We ran r2SCAN meta-GGA on niobium dioxyfluoride in Cc and found that its elastic constant (C46) is -23.3 GPa.

Experimentally, AlF3 (phase not stated) has a thermal conductivity of 0.31 W/(m K) (cross-plane, 0.194-0.544 um film on sapphire). When β-aluminum fluoride (for T = 300 K) is calculated with r2SCAN meta-GGA, the lattice thermal conductivity is 11 W/(m K), the isotopically pure lattice thermal conductivity is 11 W/(m K), the lattice thermal conductivity in 100 nm grains is 8.8 W/(m K), the lattice thermal diffusivity is 4.4 mm²/s, the isochoric heat capacity is 2.51 MJ/(m³ K) and the heat capacity weighted anharmonic linewidth percent of frequency is 1.2.

As measured, MnCO3 (R-3c) has a static permittivity of 6.8 (rhodochrosite). When rhodochrosite (manganese carbonate) in R-3c is calculated with PBEsol+U, the static dielectric constant is 9.5.

When monoclinic perovskite bismuth scandate is calculated with r2SCAN meta-GGA, the vibrational free energy (50 K) is 57 meV/atom, the vibrational free energy (100 K) is 54 meV/atom, the vibrational free energy (200 K) is 42 meV/atom, the vibrational free energy (298 K) is 23 meV/atom, the vibrational free energy (600 K) is -76 meV/atom and the vibrational free energy (1000 K) is -264 meV/atom.

When P2TeSe6 in R3 is calculated with r2SCAN+rVV10, the volume is 26.8 Å³ per atom.

We ran r2SCAN meta-GGA on Ba3MoO6 in R-3 (at 300 K) and found that its frequency below which heat is carried (50%) is 36 cm-1 and its frequency below which heat is carried (90%) is 88 cm-1.

When ZnMg5O6 in C2/m is calculated with r2SCAN meta-GGA, the strongest Raman line is 528 cm-1, the strongest Raman line percent of area is 18, the strongest Raman line efficiency is 3.1 ×10⁻⁹ per cm per sr, the total Raman efficiency is 17 ×10⁻⁹ per cm per sr and the mean electronic permittivity is 3.23.

We ran r2SCAN meta-GGA on AlO(OH) in Pmn21 (at 300 K) and found that its lattice thermal conductivity within one 100 nm grain (a) is 30 W/(m K), its lattice thermal conductivity within one 100 nm grain (b) is 16 W/(m K) and its lattice thermal conductivity within one 100 nm grain (c) is 18 W/(m K).

When Gd2Si2O7 in P21/c (at 600 K) is calculated with r2SCAN meta-GGA, the lattice thermal conductivity (a) is 1.6 W/(m K), the lattice thermal conductivity (b) is 1.9 W/(m K) and the lattice thermal conductivity (c) is 1.8 W/(m K).

We ran r2SCAN meta-GGA on Lu2CaO4 in Cmcm (for T = 300 K) and found that its median free path (heat carriers) is 23 nm, its median speed (heat carriers) is 2.7 km/s and its median lifetime (heat carriers) is 8.5 ps.

When conduction electrons in Ga3Nb in I4/mmm is calculated with HSE06 with spin–orbit coupling, the highest power factor over relaxation time (300 K) is 0.45 ×10¹⁰ W/(m K² s), the highest power factor over relaxation time (600 K) is 0.18 ×10¹⁰ W/(m K² s) and the highest power factor over relaxation time (900 K) is 0.96 ×10¹⁰ W/(m K² s).

We ran r2SCAN+rVV10 and r2SCAN on AuAsS in Pca21 and found that its largest shear thickness coupling k2 is 0.6 %, its largest clamped film e31f is 0.19 C/m² and its largest harvesting figure is 0.2 GPa.

When SnBa3S4 in Pmm2 is calculated with r2SCAN and r2SCAN+rVV10, the static dielectric constant is 31.2.

Experimentally, YVO4 (I41/amd) has a static permittivity of 9.9 (polycrystal, microwave dielectric measurement). We ran r2SCAN meta-GGA on zircon-type yttrium orthovanadate and found that its static dielectric constant is 11.2.

We ran HSE06 with spin–orbit coupling on PtSeS in P3m1 and found that its undoped conductivity over relaxation time (300 K) is 3.5e-05 ×10¹⁸ per Ω m s, its undoped conductivity over relaxation time (600 K) is 0.032 ×10¹⁸ per Ω m s and its undoped conductivity over relaxation time (900 K) is 0.43 ×10¹⁸ per Ω m s.

We ran r2SCAN+rVV10 on Ba6N2Te3 in R-3c (for T = 300 K) and found that its lattice thermal conductivity is 0.89 W/(m K), its isotopically pure lattice thermal conductivity is 0.90 W/(m K), its lattice thermal conductivity in 100 nm grains is 0.75 W/(m K), its lattice thermal diffusivity is 0.76 mm²/s, its isochoric heat capacity is 1.18 MJ/(m³ K) and its heat capacity weighted anharmonic linewidth percent of frequency is 4.1.